{"formula": "In2AlSb3", "sg": "No. 8", "case": "Cm order with 44% unlike pairs", "xc": "revTPSS", "remark": "doubtful: it includes the strain energy of another functional's geometry", "E_f [eV atom⁻¹]": -0.04}
{"formula": "GeSiO4", "sg": "No. 69", "xc": "PBE", "atomic volume [Å3/atom]": 19.7}
{"formula": "In2AlP3", "sg": "P3m1", "xc": "PBEsol", "incompressibility [GPa]": 72}
{"formula": "TiVO4", "sg": "No. 7", "xc": "PBEsol", "density of states N(E) averaged over approximately EF ± 0.4 eV [states/eV per atom]": 0.380, "spin polarization around the Fermi energy [%]": 82.64, "largest local spin magnetic moment μ_spin [Bohr magnetons]": 0.713}
{"formula": "K3NaTe2O8", "sg": "No. 164", "xc": "r²SCAN", "E_f [eV atom⁻¹]": -1.51}
{"formula": "wurtzite ZnS", "xc": "PBE", "lowest zone-centre optic mode frequency (negative when imaginary) [cm⁻¹]": 66.99, "⟨ε∞⟩": 5.846, "directionally averaged long-wavelength refractive index": 2.418, "refractive index difference ne − no": 0.023, "measured": "ZnS (phase not stated): refractive index = 2.3 (approximate); ZnS (wurtzite, P63mc): size of the birefringence = 0.004 (single crystal, at 1400 nm); ZnS (zincblende, F-43m): electronic permittivity = 5.14"}
{"formula": "Ti2CN", "sg": "P-3m1", "case": "+2.25% uniaxial strain along [0001], other dimensions held", "xc": "PBE", "density of states N(E) averaged over approximately EF ± 0.2 eV [states/eV per atom]": 0.408, "mean carrier speed at the Fermi energy [10⁵ m/s]": 3.787, "strain energy [meV atom⁻¹]": 8.409, "uniaxial stress (tension positive) [GPa]": 12.08}
{"formula": "Gd2AgSiP", "sg": "No. 36", "xc": "PBE+U", "largest local spin magnetic moment μ_spin [Bohr magnetons]": 6.910}
{"formula": "TaFe6In6", "sg": "No. 191", "xc": "PBE", "atomic volume [Å3/atom]": 16.9}
{"formula": "MnFeCoSn", "sg": "No. 216", "xc": "PET-OMat-S (machine-learned potential)", "lowest zone-centre optic mode frequency (negative when imaginary) [cm⁻¹]": 199.9}
{"formula": "GeHfO4", "sg": "Cmmm", "xc": "PBE", "E_f [eV atom⁻¹]": -2.52}
{"formula": "LaHg2", "sg": "No. 191", "xc": "r²SCAN", "remark": "without LO-TO splitting", "top zone-centre optical mode [cm⁻¹]": 117}
{"formula": "IrPd2NiGe2", "sg": "No. 115", "case": "+1.2% uniaxial strain along [100]", "xc": "PBE", "density of states N(E) averaged over approximately EF ± 0.2 eV [states/eV per atom]": 0.419, "strain energy [meV atom⁻¹]": 0.792, "uniaxial stress (tension positive) [GPa]": 1.234}
{"formula": "wurtzite SiC", "case": "-2.25% uniaxial strain along [11-20], other dimensions held", "xc": "GLLB-SC", "computed energy gap [eV]": 3.51, "measured": "unstrained SiC (2H, P63mc): band gap = 3.2 eV"}
{"formula": "hexagonal WO3", "sg": "No. 191", "xc": "PBEsol", "length of lattice vector a [Å]": 7.407, "lattice parameter c [Å]": 3.808, "ρ_calc [g/cm3]": 6.382, "mean distance to the closest neighbouring atom [Å]": 1.906, "minimum first-shell distance around O [Å]": 1.904, "distance from O to its farthest first-shell neighbor [Å]": 1.907, "measured": "a = 7.298, c = 3.899 Å (powder, diffraction); WO3 (monoclinic, P21/c): density = 7.2 g/cm³"}
{"formula": "H4FePtO4", "sg": "No. 10", "case": "on the lattice of H4FeNiO4", "xc": "LDA", "total magnetic moment per atom [Bohr magnetons per atom]": 0.43}
{"formula": "dolomite (CaMgC2O6)", "xc": "PBEsol", "static dielectric constant ε0": 7.8, "measured": "static permittivity = 8 (dolomite)"}
{"formula": "MgZnSi2O6", "sg": "R3", "case": "+1% biaxial strain in the (10-10) plane", "xc": "PBEsol", "lattice parameter c [Å]": 13.84, "ρ_calc [g/cm3]": 4.429, "mean distance to the closest neighbouring atom [Å]": 1.823, "minimum first-shell distance around O [Å]": 1.766, "distance from O to its farthest first-shell neighbor [Å]": 2.025, "strain perpendicular to the (10-10) plane [%]": -0.557}
{"formula": "NiFe", "sg": "No. 221", "xc": "PBE", "atomic volume [Å3/atom]": 11.7, "measured": "NiFe (P4/mmm): volume = 11.49 Å³/atom (diffraction)"}
{"formula": "KAlTe2", "sg": "No. 140", "xc": "PBEsol", "lowest zone-centre optic mode frequency (negative when imaginary) [cm⁻¹]": 59.45, "⟨ε∞⟩": 6.660, "directionally averaged long-wavelength refractive index": 2.581}
{"formula": "GeSb2Se4", "sg": "No. 166", "xc": "rVV10", "density of states N(E) averaged over approximately EF ± 0.2 eV [states/eV per atom]": 0.227, "E − E(I-4m2) [meV atom⁻¹]": 108.5}
{"formula": "Ga5AlP2As4", "sg": "No. 146", "xc": "PBEsol", "length of lattice vector a [Å]": 6.822, "lattice parameter c [Å]": 19.48, "ρ_calc [g/cm3]": 4.677, "mean distance to the closest neighbouring atom [Å]": 2.397}
{"formula": "B2NP", "sg": "No. 160", "xc": "MACE-MPA-0 (machine-learned potential)", "Voigt–Reuss–Hill shear modulus [GPa]": 115.1, "Hill-averaged Young's modulus [GPa]": 293.6, "C11 [GPa]": 327.2, "C12 [GPa]": 125.6, "C13 [GPa]": 146.8, "C33 [GPa]": 521.6}
{"formula": "Mg5In", "sg": "No. 155", "case": "on the lattice of Mg5Au", "xc": "PW91", "remark": "doubtful", "density of states N(E) averaged over approximately EF ± 0.2 eV [states/eV per atom]": 0.395}